Compound & Symmetry & Theory & Remark & Result & experiment \\
\hline
Tl$_3$Ni$_2$CoF$_9$ & No. 164 & r²SCAN+U & - & maximum spin moment within an atomic sphere 2.65 μB & - \\
2H-CsNiF$_3$ & - & r²SCAN+U & - & magnetic moment at the Ni site 1.73 μB; magnetic moment at the F site 0.07 μB & ordered moment = 2.26 μB (for Ni, neutron diffraction) \\
Ca$_3$Ag$_8$Au & No. 160 & DFT-r2SCAN & - & bare Drude plasma energy 4.31 eV; lowest unscreened intraband plasma energy over electric-field directions 4.11 eV; energy of the lowest plasmon mode 8.86 eV; localised surface plasmon Q factor (−ε$_1$/ε$_2$) for 633 nm light 1.7; opaque-surface solar absorptance α$_{sol}$ 23 %; fraction of daylight transmitted by a 10-nm-thick film 49 % & - \\
SrScInBr$_6$ & No. 163 & r²SCAN+rVV10 & - & principal EFG component V$_{zz}$ at the Sr site 2.36 ×10²¹ V/m²; asymmetry parameter η of the Sr EFG tensor 0.00; magnitude of the Sr quadrupole coupling constant 17.4 MHz; highest Sr NQR frequency 2.90 MHz; principal EFG component V$_{zz}$ at the Sc site -0.173 ×10²¹ V/m²; asymmetry parameter η of the Sc EFG tensor 0.00 & - \\
La$_2$CuAu$_3$ & No. 69 & DFT-r2SCAN & - & principal EFG component V$_{zz}$ at the Cu site 7.30 ×10²¹ V/m²; asymmetry parameter η of the Cu EFG tensor 0.02; magnitude of the Cu quadrupole coupling constant 38.8 MHz; highest Cu NQR frequency 19.4 MHz & - \\
Ca2Ir & I4/mcm & DFT-r2SCAN & - & interband contribution to ε$_2$ at 0.5 eV 18; interband contribution to ε$_2$ at 0.75 eV 17; interband contribution to ε$_2$ at 1 eV 19; interband contribution to ε$_2$ at 1.25 eV 22; interband contribution to ε$_2$ at 1.5 eV 11; interband contribution to ε$_2$ at 2 eV 11 & - \\
Ba$_3$GeSe$_4$ & No. 31 & r²SCAN + SOC & - & r2SCAN gap with SOC 2.29 eV & - \\
Zr4ON & C2/c & DFT-r2SCAN & metallic, and in good metals electrons carry most of the heat & B/G ratio 3.21; compressional wave velocity 5.68 km/s; transverse speed of sound 2.67 km/s; average sound velocity 3.00 km/s; Debye characteristic temperature 354 K; minimum lattice thermal conductivity κ$_{min}$ 0.96 W m-1 K-1 & - \\
Nb$_2$Pt$_3$ & No. 71 & DFT-r2SCAN & - & wavelength of the reflectance dip 510 nm; reflectivity at the bottom of the spectral dip 51 % & - \\
NiVSe$_4$ & No. 8 & r²SCAN+rVV10 & - & J$_s$ 0.13 T; P(E$_F$) 47 % & - \\
UNi$_2$Sn & No. 225 & DFT-r2SCAN & - & maximum spin moment within an atomic sphere 1.92 μB & - \\
Sr2Ag2NiO2Se2 & I4/mmm & DFT-r2SCAN & - & m$_e$* 0.47 m_0 & - \\
Sr$_3$Mn$_2$GaO$_9$ & No. 164 & r²SCAN+U & - & wavelength of the reflectance dip 420 nm; reflectivity at the bottom of the spectral dip 17 % & - \\
SrYb$_4$Si$_5$O$_{17}$ & No. 11 & DFT-r2SCAN & - & magnetic moment per atom 0.00 μB/atom & - \\
C8H24FeGe4N2S10 & I-4 & r²SCAN+rVV10 & - & energy separation to the next valence band of the same spin 0.82 eV & - \\
HfZr$_2$Co & No. 63 & DFT-r2SCAN & - & Fermi-level density of states g(E$_F$) in the presence of SOC 0.79 per eV per atom; cohesive energy per atom with spin-orbit coupling (SOC) 5.61 eV atom⁻¹ & - \\
NaNpO$_4$ & No. 65 & DFT-r2SCAN & - & Np–O nearest-neighbor distance 1.82 angstrom; Na–O nearest-neighbor distance 2.35 angstrom & - \\
Rb$_4$PaU$_3$S$_{12}$ & No. 229 & r²SCAN+rVV10 shifted to the HSE06 gap & - & static index of refraction (electronic only) 2.75; high-frequency relative permittivity 7.59; optical constant n at 589 nm 2.95; absorption threshold for vertical transitions at α = 1 μm⁻¹ 1.64 eV; theoretical optical absorption onset relative to E$_g$ 0.00 eV; absorption threshold for vertical transitions at α = 10 μm⁻¹ 1.74 eV & - \\
KPbIF2 & Cmcm & DFT-r2SCAN & - & m$_h$* along a 0.64 m_0; m$_h$* along c 0.86 m_0 & - \\
AlTa$_4$Se$_8$ & No. 216 & DFT-r2SCAN & - & volume-normalized absorption cross section of a small nanosphere in water (400–700 nm) 7.9 μm²/μm³; volume-normalized absorption cross section of a small nanosphere in water (700–1350 nm) 3.0 μm²/μm³ & - \\
NiAl2Cl8 & C2/c & r²SCAN+U+rVV10 & - & mean atomic spin moment of nickel including its induced spin density 2 μB & - \\
CsK$_3$Na$_2$Sb$_2$ & No. 156 & r²SCAN+rVV10 shifted to the HSE06 gap & - & theoretical optical absorption onset relative to E$_g$ 0.21 eV; absorption threshold for vertical transitions at α = 10 μm⁻¹ 2.01 eV; direct optical absorption coefficient α at λ = 589 nm 15 per μm; ideal PCE at 0.5 μm absorber thickness (direct transitions only) 25.3 % & - \\
Hg$_3$Ta$_2$(SO$_4$)F$_{10}$ & No. 43 & r²SCAN+rVV10 & - & electron m* (∥ b) 0.58 m_0; electron effective mass along the a axis 0.71 m_0; effective electron mass in the c direction 35 m_0 & - \\
SrZn$_2$Sn$_2$ & No. 11 & DFT-r2SCAN & - & N(E$_F$) 0.18 per eV per atom & - \\
AgCuP$_2$S$_6$ & No. 15 & DFT-r2SCAN & - & electron effective mass m$_e$* at 2° from c 1.0 m_0; electron effective mass m* along a direction tilted 2° from the reciprocal axis a* 2.0 m_0; electron m* (∥ b) 2.8 m_0 & - \\
CsKZrSe$_3$ & No. 15 & r²SCAN + SOC & - & valence-band spin-splitting energy 0.00 meV; linear-in-k valence-band spin-splitting parameter 0.00 eV Å; spin splitting of the conduction band 0.00 meV; conduction-band spin-splitting constant α 0.00 eV Å & - \\
MAX-phase V$_2$GaN & - & DFT-r2SCAN & - & volume scaling exponent of the magnetic moment 6.41; modulus of hydrostatic compression 148 GPa & - \\
La$_8$RhAl$_2$ & No. 71 & DFT-r2SCAN & - & ρ$_{calc}$ 6.38 g/cc & - \\
Na$_2$Y$_2$B$_2$TeO$_{10}$ & No. 14 & DFT-r2SCAN & - & cell volume per atom 12.1 Å^3/atom & volume = 12.00 Å³/atom (293 K, diffraction) \\
C$_{12}$H$_{24}$AgI$_3$S$_6$ & No. 12 & r²SCAN+rVV10 & - & principal EFG component V$_{zz}$ at the Ag site 6.01 ×10²¹ V/m²; asymmetry parameter η of the Ag EFG tensor 0.12 & - \\
Fr$_2$RuO$_2$F$_4$ & No. 12 & r²SCAN shifted to the HSE06 gap & - & refractive index at 39° from [001] at a wavelength of 589 nm 1.66; n$_b$(589 nm) 1.68; real part of the refractive index at 589 nm with the electric field 39° off the a axis 2.23 & - \\
MgHf2Au6 & C2/m & DFT-r2SCAN & - & mean net atomic charge of Mg from Bader analysis 1.64 e; mean net atomic charge of Hf from Bader analysis 1.90 e; mean net atomic charge of Au from Bader analysis -0.91 e & - \\